Computed values

Calculations on monoclinic TaSbO₄ in No. 15 with DFT (r2SCAN) yield an average electron effective mass of 0.56 m0.
In experiments on CdGa2S4 (I-4), the electron mass is 0.19 m_e (single crystal, in the basal plane, 10 K, analysis of measured exciton spectra). With r2SCAN+rVV10, we obtain for defect chalcopyrite CdGa₂S₄ an average electron effective mass of 0.25 m0.